the Ca-Hg-Tl compound CaHg2Tl in P4/mmm was studied in r²SCAN, where its magnetic moment equals 0.00 Bohr magnetons per atom.
Within r2SCAN+rVV10, RbTlBr3 (rubidium thallium bromide) in P-1 is found to have a cell volume per atom of 32.8 Å3/atom.
RaBa2ScS4Cl in I4/mcm was studied in r²SCAN, where its density equals 4.51 g/cm³ and its cohesive energy of the solid equals 4.96 eV/atom.
Within AFQMC on cohesion (with the RPA's size correction), wurtzite GaN in P6_3mc is found to have an E_coh (AFQMC) of 4.61 eV/atom and a relative correlation contribution to the cohesive energy of 46 %. Measurements on it find a cohesive energy of 203 kcal/mol (wurtzite).
Hf3Ta3Rh8B6 (hafnium tantalum rhodium boride) in Pm-3m (spin-restricted) was studied in r²SCAN, where its E_f equals 0.08 eV/atom.
W4CuGa2 in I4/mmm was studied in r²SCAN, where its cell volume per atom equals 15.0 Å3/atom.
Within HSE, CsBaAu3Sb2 (cesium barium gold antimonide) in R-3m is found to have a calculated band gap E_g of 0.31 eV.
LiCo3Ge2O8 in R-3m was studied in r2SCAN+U, where its magnetic moment equals 0.00 Bohr magnetons per atom.
KAlICl3 in P2_1/c was studied in r²SCAN, where its density equals 2.44 g/cm³, its E_hull (compound itself excluded from the hull) equals 15 meV atom⁻¹ and its cohesive energy of the solid equals 3.40 eV/atom.
WOCl2 in C2/m (spin-restricted) was studied in r2SCAN+rVV10, where its density equals 5.94 g/cm³, its cohesive energy of the solid equals 4.99 eV/atom and its DOS(E_F) equals 0.256 per eV per atom. As measured, WOCl2 (monoclinic) has a density of 5.92 g/cm³.
Within r²SCAN, the Li-Th-Co compound Li2Th2Co15 in R-3m is found to have an E_f of -0.02 eV/atom.
Within r2SCAN+rVV10, AlB3O6 in C2/c is found to have a shear modulus of elasticity of 55 GPa and a modulus of elasticity of 134 GPa.
Within GGA-PBE, MgMnO2(OH)2 in Fdd2 is found to have an E_f of -1.69 eV/atom.
Within r²SCAN, La2CoMnO6 (lanthanum cobalt manganese oxide) in Pmma is found to have a magnetic moment of 0.60 Bohr magnetons per atom. As measured, La2CoMnO6 (P21/c) has a saturation moment per atom of 0.568 μB (powder, 5 K, vibrating-sample magnetometry at 5 T).
Fe2TaVO6 (iron tantalum vanadium oxide) in R3 was studied in r²SCAN, where its E_f equals -2.26 eV/atom.
As2O3 in Fdd2 was studied in r2SCAN+rVV10, where its calculated direct band gap equals 4.31 eV. Experimentally, As2O3 (monoclinic, P21/c) has a band gap of 4.0 eV.
MnF3 (manganese fluoride) in R-3 (transition: Curie) was studied in PBE force theorem, mean field, where its Curie temperature T_C in the mean-field approximation (force theorem) equals 334 K.
Within r2SCAN+rVV10, CaBiI3 in C2/m is found to have a density of 5.05 g/cm³ and a cohesive energy of the solid of 3.04 eV/atom.
Within r2SCAN+U, Tl6Ni5O2(PO4)4 in P-1 (remark: the magnetic order is undecided) is found to have a magnetic moment of 0.06 Bohr magnetons per atom.
Within GGA-PBE, YbOBr in P4/nmm is found to have a density of 6.60 g/cm³, an E_hull (compound itself excluded from the hull) of 9 meV atom⁻¹, a cohesive energy of the solid of 4.45 eV/atom and a DOS(E_F) of 1.57 per eV per atom. When it is measured, the density is 7.504 g/cm³.
CsAu2TaSe4 in P2 was studied in r²SCAN, where its magnetic moment equals 0.00 Bohr magnetons per atom.
TlMo2F7 (thallium molybdenum fluoride) in Fm-3m (transition: Néel) was studied in r2SCAN+U fit to orders, Monte Carlo, where its Néel temperature from energy mapping equals 244 K.
Within r²SCAN, VMo2P3 (vanadium molybdenum phosphide) in P-6m2 is found to have a calculated band gap E_g of 0.00 eV.
BAs2O4F in P1 was studied in GGA-PBE, where its magnetic moment equals 0.00 Bohr magnetons per atom.